Calculated properties

According to PBEsol, tetragonal CuNi$_2$(100) surface in I4/mmm, No. 139 (film 4.9 angstroms in thickness) has an E$_{surf}$ of 2.4 J/m2.
According to LDA, a (001) film of TiRuGe (about 12 Å thick (on the ordered crystal's own axes)) has a density of states N(E) averaged over approximately E$_F$ ± 0.2 eV of 0.471 states/eV per atom.
According to PET-MAD-S 1.6 (machine-learned potential), orthorhombic K$_4$Ag$_2$SbBi in Amm2, No. 38 has a Voigt–Reuss–Hill shear modulus of 7.51 GPa and a Young's modulus E in the Hill approximation of 19.68 GPa.
At the PBE+D3 level, neutral antisite Te on the Sb sublattice (Te$_{Sb}$) (site 1 of 3) in a sheet of InSb$_3$Te$_6$ (simulation box of 20 atoms) (remark: doubtful) shows a vacuum work function of 4.3 eV.
At the PBEsol level, monoclinic ordered InSb$_{0.5}$As$_{0.5}$(010) surface in Cm, No. 8 (film 13.4 angstroms in thickness) shows an ionization energy of 4.7 eV.
According to PW91, monoclinic Si$_2$GeO$_6$ in C2, No. 5 has a calculated energy gap of 4.6 eV.
According to PBE, monoclinic LiNaCO$_3$ in C2/m, No. 12 has a mean atomic volume of 11 Å³/atom. In the lab, LiNaCO3 (P1) shows a volume of 10.78 Å³/atom (295 K, diffraction).
According to LDA, N-site S (S$_{N}$) in trigonal Ti$_3$CN$_2$ in P-3m1, No. 164 (sublattice concentration 1/8) (remark: doubtful: it includes the strain energy of another functional's geometry) has a ΔE$_{sub}$ of 2.9 eV.
At the LAK level, monoclinic Cd$_6$S$_4$TeSe in Cm, No. 8 (remark: doubtful: it includes the strain energy of another functional's geometry) shows a ΔH$_{mix}$ relative to Cd$_3$S$_2$Te (C2/m) and Cd$_3$S$_2$Se (C2/m) of 6.492 meV/atom.
At the rVV10 level, the (100) surface of ScZr3Si4 in Imm2 (9.5 Å film) shows a density of states N(E) averaged over approximately E$_F$ ± 0.2 eV of 0.722 states/eV per atom.
At the PBEsol level, rhombohedral Al$_4$PAs$_2$Sb(11-20) surface in R3m, No. 160 (film 4.1 angstroms in thickness) shows an ionization energy of 5.6 eV.
At the PBE level, the neutral Ge vacancy (V$_{Ge}$) (site 1 of 3) in monoclinic ordered Si$_{0.5}$Ge$_{0.375}$Sn$_{0.125}$ in Pm, No. 6 (biaxial ε$_∥$ = +0.75%, (100) plane in the ordered lattice's basis, cell size 32 atoms) shows an average outward breathing displacement of the defect's nearest neighbours of -0.480 Å and a maximum host-atom displacement of 2.035 Å.
At the PBEsol level, orthorhombic IrTiSi$_2$(010) surface in Pmc2$_1$, No. 26 (film 13.9 angstroms in thickness) shows a density of states N(E) averaged over approximately E$_F$ ± 0.2 eV of 0.661 states/eV per atom.
According to rVV10, hcp Y(10-10) surface in P6$_3$/mmc, No. 194 (film 18.7 angstroms in thickness) has a vacuum work function of 3.5 eV. Experiment gives Y (P63/mmc) a work function of 3.07 eV (thermionic).
At the LDA level, a neutral Cu interstitial in MgCdZn4O6 in R3 (24-atom cell) shows a maximum host-atom displacement of 1.690 Å.
At the PBEsol level, rhombohedral CdSiP$_2$(11-20) surface in R3m, No. 160 (film 3.9 angstroms in thickness) shows an electron affinity of 4.3 eV.
According to PBEsol, orthorhombic NiCoGe$_2$ in Pmn2$_1$, No. 31 has a unit-cell edge length a of 3.336 Å, a b-axis length of 5.274 Å, a length of lattice vector c of 5.861 Å, a crystal density of 8.467 g/cm3, a mean nearest-neighbor separation of 2.312 Å and a shortest interatomic distance of 2.301 Å.
At the SevenNet-0 (machine-learned potential) level, orthorhombic VNbRu$_2$O$_8$ in Immm, No. 71 shows a Voigt–Reuss–Hill shear modulus of 64.31 GPa, a Young's modulus E in the Hill approximation of 173.5 GPa and a highest Γ-point phonon frequency of the simulation cell of 662.0 cm-1.
At the PBEsol level, tetragonal PbCdMg$_2$F$_8$ in I4/mmm, No. 139 (remark: doubtful: the cell and its end members may not have kept one structure) shows a ΔH$_{mix}$ relative to MgCdF$_4$ (P4/mmm) and MgPbF$_4$ (P4/mmm) of 11.72 meV/atom.
According to PBEsol, orthorhombic Pt$_3$RbCsS$_4$ in Fmm2, No. 42 has a formation energy per atom of -0.8 eV atom⁻¹.
At the PBEsol level, rhombohedral ScLi$_6$Na in R-3m, No. 166 shows a mean atomic volume of 22 Å³/atom.
At the r2SCAN level, the (10-10) surface of wurtzite InP in P63mc (10.8 Å film) (remark: doubtful: it includes the strain energy of another functional's geometry) shows an E$_{surf}$ of 0.6 J/m2. As measured, InP (F-43m) has a surface energy of 0.86 J/m² ((110) face, fracture surface energy).
According to LDA, a neutral As vacancy (next to 1 Al and 3 Ga) in CuPt-ordered GaAlAs2 in R3m (28-atom cell, from the pure elements) (remark: doubtful: it includes the strain energy of another functional's geometry) has a formation energy of 3.9 eV.
According to PBEsol, the (001) surface of Co2GeSi in P21 (4.5 Å film) (remark: doubtful: it includes the strain energy of another functional's geometry) has an E$_{surf}$ of 2.1 J/m2.